Calculated properties

* Al$_{4}$La [I4/mmm, tetragonal]: r2SCAN average volume per atom 21.2 Å3/atom
* GaFe$_{8}$ [I4/mmm, tetragonal]: r2SCAN average volume per atom 12.0 Å3/atom
* MoCaSr$_{2}$O$_{6}$ [I4/m, tetragonal]: r²SCAN+rVV10 average volume per atom 13.6 Å3/atom [measured: MoCaSr2O6 (P21/c): volume = 13.79 Å³/atom (diffraction)]
* TiLi$_{11}$P$_{5}$ [Cm, monoclinic]: PBEsol average volume per atom 14.9 Å3/atom
* SnRb$_{8}$O$_{6}$ [P6$_{3}$cm, hexagonal]: r2SCAN average volume per atom 24.4 Å3/atom
* CuCoMnGe$_{2}$ [Pmma, orthorhombic]: r2SCAN average volume per atom 13.5 Å3/atom
* InAuTe$_{2}$ [I$\bar{4}$2d, tetragonal]: r2SCAN average volume per atom 33.4 Å3/atom
* Ni2P2O7 [C2/m]: r²SCAN+U average volume per atom 10.5 Å3/atom [measured: Ni2P2O7 (P21/c): volume = 10.42 Å³/atom (diffraction)]
* Zr$_{2}$BS MAX phase: r2SCAN average volume per atom 16.5 Å3/atom
* Zr$_{12}$Li$_{2}$O$_{25}$ [P1, triclinic]: HSE06 average volume per atom 15.4 Å3/atom
* alpha-BiB3O6 [C2]: HSEsol average volume per atom 11.3 Å3/atom [measured: volume = 11.13 Å³/atom (diffraction)]
* Sb$_{3}$OS$_{3}$ [P6$_{3}$/m, hexagonal]: r²SCAN+rVV10 average volume per atom 23.9 Å3/atom
* Mo$_{2}$GaNiO$_{8}$ [P1, triclinic]: r²SCAN+U average volume per atom 10.6 Å3/atom
* HfZr5C5 [C2/m]: r2SCAN average volume per atom 14.2 Å3/atom
* Zr$_{4}$ScTe$_{8}$ [C2/m, monoclinic]: r2SCAN average volume per atom 29.9 Å3/atom
* half-Heusler CoTiSb: r2SCAN average volume per atom 16.7 Å3/atom
* PrScO3 [Pnma]: r2SCAN average volume per atom 13.1 Å3/atom [measured: volume = 13.01 Å³/atom (298 K, diffraction)]
* LiCa3Ni [Pnma]: r2SCAN average volume per atom 28.8 Å3/atom
* Zr4AlN2 [P63/mmc]: PBEsol average volume per atom 16.1 Å3/atom
* cuprite (Cu$_{2}$O): HSE06 average volume per atom 13.1 Å3/atom [measured: volume = 12.96 Å³/atom (diffraction)]
* ordered Zr$_{0.5}$Ti$_{0.5}$Zn [P4/mmm, tetragonal]: r2SCAN average volume per atom 16.7 Å3/atom
* ZnHf$_{5}$Sb$_{2}$ [I4/mcm, tetragonal]: r2SCAN average volume per atom 20.6 Å3/atom
* TbNb2Fe9 [R-3m]: r2SCAN average volume per atom 14.0 Å3/atom
* Ni$_{3}$K$_{2}$F$_{8}$ [R$\bar{3}$m, rhombohedral]: r²SCAN+U average volume per atom 14.9 Å3/atom